[SevenNet-0 (machine-learned potential)] tetragonal OsCoSn₄ (I422, tetragonal): volume = 19.6 Å³ per atom
[DFT (r2SCAN)] scheelite-type calcium molybdate (I4₁/a, tetragonal): volume = 13.0 Å³ per atom; vs experimental value: volume 12.98 Å³/atom (diffraction)
[DFT-PBEsol] CeAgGe (P63mc): volume = 21.5 Å³ per atom; vs experimental value: volume 22.98 Å³/atom (diffraction)
[TM] tetragonal TaTiW₂ (P4/mmm, tetragonal), 1 + 1 superlattice: volume = 16.3 Å³ per atom
[SOGGA] cubic TaRuCoAl (F4̄3m, cubic): volume = 13.6 Å³ per atom
[DFT-PBEsol] hexagonal BaSrAu₂As₂ (P6̄m2, hexagonal), 2 + 2 superlattice: volume = 25.5 Å³ per atom
[MACE-MPA-0 (machine-learned potential)] Ca4CdPb2 (R-3m): volume = 32.5 Å³ per atom
[hybrid DFT (HSE06)] cubic TiTaWCo (F4̄3m, cubic): volume = 14.9 Å³ per atom
[hybrid DFT (HSE06)] orthorhombic MgAsP (I2₁2₁2₁, orthorhombic), 1 + 1 superlattice: volume = 22.6 Å³ per atom
[DFT-PBEsol] Ba2NiPtRu2Ge4 (P-4m2), 1 + 1 superlattice: volume = 20.5 Å³ per atom
[hybrid DFT (HSE06)] rhombohedral NaLiCa₂Cl₆ (R3, rhombohedral), 2 + 2 superlattice: volume = 25.3 Å³ per atom
[DFT (r2SCAN)] HfBiSb (P4/nmm), 1 + 1 superlattice: volume = 26.0 Å³ per atom
[BEEF-vdW] tetragonal RhCu₄ (I4/m, tetragonal): volume = 12.8 Å³ per atom
[DFT-PBEsol] cubic tin telluride: volume = 31.1 Å³ per atom; vs experimental value: volume 31.45 Å³/atom (diffraction)
[PET-MAD-S 1.6 (machine-learned potential)] Nb4Pt (R-3m): volume = 17.5 Å³ per atom
[DFT (r2SCAN)] orthorhombic ZrSnO₄ (Cmmm, orthorhombic), 1 + 1 superlattice: volume = 12.6 Å³ per atom
[hybrid DFT (HSE06)] rhombohedral Pt₂Mg₃Ag₃ (R3̄m, rhombohedral), 1 + 1 superlattice: volume = 16.9 Å³ per atom
[DFT-PBEsol] hexagonal GdAl₂ (P6/mmm, hexagonal): volume = 20.8 Å³ per atom
[PET-MAD-S 1.6 (machine-learned potential)] rhombohedral CdHgC₂N₄ (R3̄m, rhombohedral), 1 + 1 superlattice: volume = 13.6 Å³ per atom
[PET-OMat-S (machine-learned potential)] monoclinic ZnSiSbAs (Pc, monoclinic), 2 + 2 superlattice: volume = 25.1 Å³ per atom
[r2SCAN+rVV10] monoclinic NiPtGe₄ (P2/m, monoclinic), 1 + 1 superlattice: volume = 16.3 Å³ per atom
[PET-MAD-S 1.6+D3(BJ) (machine-learned potential)] ZnCdAs4 (P2221), 2 + 2 superlattice: volume = 22.8 Å³ per atom
[hybrid DFT (HSE06)] tetragonal RbBrF (I4/mmm, tetragonal): volume = 27.6 Å³ per atom
[r2SCAN+rVV10] NiPtO4 (P-3m1), 4 + 4 superlattice: volume = 10.6 Å³ per atom